Simulation summary

## W2S3Te in P3m1, +1% uniaxial strain along [11-20]
rVV10 results
calculated band gap: 0.3 eV

## SnSTe in #24
WC results
calculated band gap: 1.1 eV

## TiRhAl$_{2}$ in #187
LDA results
calculated band gap: 0.0 eV

## BaZn$_{2}$O$_{3}$ in #71
DD-r²SCANH results
calculated band gap: 4.1 eV

## BaNi2P4 in I4/mmm
HSE06 results
calculated band gap: 0.0 eV

## tin telluride (SnTe) in #62, at 4 GPa
HISS+SOC results
calculated band gap: 0.0 eV
experiment: SnTe (Fm-3m) at ambient pressure: band gap = 0.2 eV

## AgCuAu2Ba4As4 in Imm2
rMS-RPBEl results
calculated band gap: 0.0 eV

## ordered Mg$_{0.25}$Cd$_{0.25}$Zn$_{0.5}$S in #38
HSE06 results
calculated band gap: 3.1 eV

## Cs2AgBiBr6 in Fm-3m, +1.5% biaxial strain in the (001) plane, other dimensions held
WC results
calculated band gap: 1.2 eV
experiment: unstrained Cs2AgBiBr6 (double perovskite, Fm-3m): band gap = 1.95 eV (diffuse reflectance)

## LaAlBr$_{6}$ in #225
HSE06 results
calculated band gap: 3.5 eV

## Mo2WAl in Fm-3m
r²SCAN-L results
calculated band gap: 0.0 eV

## Sc4BiAs2Te in Cmmm
HSE06 results
calculated band gap: 0.0 eV